Computed values

Al2 W1 (Cmcm, #63)
functional: DFT-r2SCAN
remark: without LO-TO splitting
top zone-centre optical mode: 429 cm-1

Sb3 Se2 (R-3m, #166)
functional: GAM
remark: without LO-TO splitting
top zone-centre optical mode: 182 cm-1

Cu2 Hg1 S4 Sn1 (I-42m, #121), +0.75% biaxial strain in the (001) plane
functional: DFT-PBEsol
remark: without LO-TO splitting
top zone-centre optical mode: 335 cm-1

Ni1 Sn1 (P6_3/mmc, #194), on the lattice of AuSn
functional: DFT-PBEsol
remark: without LO-TO splitting
top zone-centre optical mode: 88 cm-1

Zr2MoAu (P4/mmm), +2.25% shear strain between [100] and [001]
functional: DFT-HSE06
remark: without LO-TO splitting
top zone-centre optical mode: 236 cm-1

Bi2 Se2 Sn1 Te2 (R3m, #160), +0.8% biaxial strain in the (0001) plane
functional: GFN1-xTB (tight binding)
remark: without LO-TO splitting
top zone-centre optical mode: 200 cm-1

AgCuZnGeTe4 (I-4), +0.75% biaxial strain in the (001) plane
functional: DFT-PBEsol
remark: without LO-TO splitting
top zone-centre optical mode: 213 cm-1

Hg1 Mg1 Se5 Zn3 (R3m, #160)
functional: DFT-PBEsol
remark: without LO-TO splitting
top zone-centre optical mode: 312 cm-1

t-HfO2, +5.4% shear strain between [001] and [110]
functional: DFT-PBEsol
remark: without LO-TO splitting
top zone-centre optical mode: 668 cm-1
measured: unstrained HfO2 (P21/c): highest zone-centre phonon = 773 cm⁻¹ (Raman scattering)

As1 Li2 Na1 (R3m, #160)
functional: SG4
remark: without LO-TO splitting
top zone-centre optical mode: 443 cm-1

TiSiC2 (P-4m2)
functional: DFT-PBEsol
remark: without LO-TO splitting
top zone-centre optical mode: 762 cm-1

Ge1 Si2 Sn1 (Cm, #8), -1.5% uniaxial strain along [010]
functional: DFT-r2SCAN
remark: without LO-TO splitting
top zone-centre optical mode: 440 cm-1

GaPO4 (I-4)
functional: DFT-PBEsol
remark: without LO-TO splitting
top zone-centre optical mode: 1034 cm-1

As1 Lu1 O8 P1 Y1 (I-4m2, #119), on the lattice of YLuVAsO8
functional: DFT-r2SCAN
remark: without LO-TO splitting
top zone-centre optical mode: 1009 cm-1

Ni4 Pt1 Zr1 (F-43m, #216), at 7.5 GPa
functional: EAM (force field)
remark: without LO-TO splitting
top zone-centre optical mode: 441 cm-1

Mg2 Se5 Zn3 (R3m, #160)
functional: DFT-PBEsol
remark: without LO-TO splitting
top zone-centre optical mode: 325 cm-1